Task: estimate the PBE result for Hf3TaN4 (space group R-3m).
Answer: density of states within about 0.2 eV of the Fermi level 0.347 states/eV per atom

Task: estimate the GFN1-xTB (tight binding) result for SiGe5C2 (space group P3m1).
Answer: volume 18.2 Å³/atom

Task: estimate the WC result for Bi2Te3 (dibismuth tritelluride) (space group C2/c) (remark: doubtful: the gap is so narrow that the bands may be crossed or inverted).
Answer: calculated smallest direct gap 0.302 eV
In the lab, Bi2Te3 (R-3m) shows a smallest direct gap of 0.18 eV.

Q: What does PET-OMat-S+D3(BJ) (machine-learned potential) give for wurtzite indium mononitride ([0001], [1-100] shear strain component = +3.6%) (remark: without LO-TO splitting)?
A: The highest zone-center phonon is 553 cm-1.
When InN (F-43m) is measured, the highest zone-centre phonon is 457 cm⁻¹ (film, Raman scattering).

Q: What does PBE+D4 give for AuLiO2 (space group C2/c)?
A: The volume is 13.0 Å³/atom.

Task: estimate the GLLB-SC result for a two-dimensional structure of MoO3 (molybdic anhydride) (ε_biax = +0.75% in plane).
Answer: hole mass (harmonic mean over directions) 1.345 m_e

Task: estimate the PBEsol result for hexagonal cadmium(II) selenide.
Answer: shear modulus (Hill average) 15.16 GPa, Young's modulus (Hill average) 41.50 GPa, elastic constant C11 74.16 GPa, elastic constant C12 45.25 GPa and elastic constant C13 38.23 GPa
Experiment gives CdSe (P63mc) a shear modulus of 15.3 GPa, a Young's modulus of 50 GPa, a C11 of 74.1 GPa (hexagonal, single crystal, 298 K), a C12 of 45.16 GPa (hexagonal, single crystal, 298 K) and a C13 of 39.3 GPa (single crystal, 298 K).

Q: What does PET-OMat-S (machine-learned potential) give for AlGaNAs (space group P3m1)?
A: The volume is 16.5 Å³/atom.

Q: What does r2SCAN give for TiO2-II (space group Pbcn)?
A: The calculated smallest direct gap is 3.042 eV.
Experimentally, TiO2 (anatase, I41/amd) has a smallest direct gap of 3.5 eV.

Task: estimate the rev-vdW-DF2 result for LiInO2 (lithium indate) (space group P4/mmm) (at 10 GPa).
Answer: change in volume -6.194 %

Q: What does PBEsol give for alpha-tungsten monocarbide?
A: The volume is 10.3 Å³/atom.
Measurements on it find a volume of 10.38 Å³/atom (diffraction).

Q: What does LDA give for NbScSe4 (space group P-6m2)?
A: The formation energy is -0.94 eV/atom.

Task: estimate the GW (G0W0@PBEsol) result for Zr3SiO8 (space group P-43m) (using the Zr3TiO8 cell parameters).
Answer: calculated band gap 5.57 eV

Q: What does SevenNet-l3i5 (machine-learned potential) give for In2NAs (space group P-4m2)?
A: The volume is 21.5 Å³/atom.

Q: What does PBE give for CuGaO2 (space group R3m) (at 3 GPa)?
A: The lattice constant a is 3.271 Å, the lattice constant c is 15.78 Å, the density is 5.632 g/cm³, the mean distance to the nearest neighbour is 1.914 Å, the shortest distance from Ga to its first shell of neighbours is 1.855 Å and the longest distance from Ga to its first shell of neighbours is 1.974 Å.
As measured, CuGaO2 (R-3m) at ambient pressure has a density of 6.034 g/cm³ (X-ray).

Task: estimate the r2SCAN result for Mn3Ba5O10 (space group I4/mmm).
Answer: magnetic moment 0.61 μB/atom

Q: What does PBEsol give for V3ScAs5 (space group P-62m) (at 4 GPa)?
A: The change in volume is -5.196 %.

Task: estimate the PBEsol result for Co2LiO4 (space group Imma) (remark: not the ground state).
Answer: magnetic moment 0.49 μB/atom

Q: What does rev-vdW-DF2 give for MnGeO2 (space group C2/m)?
A: The magnetic moment is 1.16 μB/atom.

Q: What does optB88-vdW give for Al4P3As (space group Amm2)?
A: The calculated smallest direct gap is 1.588 eV.

Q: What does r2SCAN give for NiTi2HfSi4 (space group Pm) ((100)-plane biaxial strain: -0.75%)?
A: The volume is 15.0 Å³/atom.

Q: What does PBEsol give for pyrochlore cadmium pyroantimonate (remark: doubtful)?
A: The lattice constant a is 10.33 Å.
Experiment gives it a = 10.257 Å (powder, X-ray diffraction).

Q: What does PBE give for R8 elemental silicon?
A: The shear modulus (Hill average) is 63.84 GPa, the Young's modulus (Hill average) is 151.3 GPa, the energy relative to the Cmcm structure is 69.38 meV/atom, the Poisson's ratio (Hill average) is 0.185, the Vickers hardness (empirical estimate) is 9.639 GPa and the longitudinal speed of sound in a polycrystal is 8.033 km/s.
Measurements on Si (Fd-3m) find a shear modulus of 64.1 GPa, a Young's modulus of 161 GPa (polycrystal, approximate value) and a longitudinal speed of sound of 8429 m/s, or 8.429 km/s. Measurements on Si (cubic, Fd-3m) find a Knoop hardness of 1150 kgf/mm² (298 K). Measurements on Si (phase not stated) find a Poisson's ratio of 0.22 (isotropic average).

Task: estimate the AM05 result for Ti2LaSbO6 (space group Cm) (at 4 GPa).
Answer: volume 11.9 Å³/atom

Task: estimate the LDA result for Al2CuNi (space group P4mm) (using the PtCuAl2 cell parameters).
Answer: density of states within about 0.2 eV of the Fermi level 0.457 states/eV per atom and mean Fermi velocity 6.553 10⁵ m/s

Q: What does PET-OMat-S (machine-learned potential) give for Co9Mn5 (space group P3m1)?
A: The formation energy is 0.03 eV/atom.

Q: What does rVV10 give for Tl2ClI (space group Amm2)?
A: The hole mass (harmonic mean over directions) is 0.356 m_e.

Task: estimate the PBEsol result for BiRbO3 (space group Pm-3m) (-0.8% strain applied along the [110] axis).
Answer: density 7.365 g/cm³, mean distance to the nearest neighbour 2.301 Å, shortest distance from Bi to its first shell of neighbours 2.127 Å, longest distance from Bi to its first shell of neighbours 2.133 Å and mean transverse strain 0.195 %

Task: estimate the rev-vdW-DF2 result for alpha-stannous selenide (space group Pnma) (remark: doubtful: the k-points may have missed a band edge, or a crossing of bands).
Answer: calculated band gap 0.61 eV
Experimentally, it has a band gap of 0.9 eV (orthorhombic GeS type).

Q: What does PBEsol give for In4N3P (space group Pmm2)?
A: The volume is 17.6 Å³/atom.

Task: estimate the PBEsol result for TaPb2ScO6 (space group Pmm2).
Answer: volume 13.6 Å³/atom

Task: estimate the PBE+D3(BJ) result for SnSSe (space group P-3m1) (+1.5% biaxial strain parallel to (0001), zero out-of-plane strain).
Answer: electron effective mass 0.33 m_e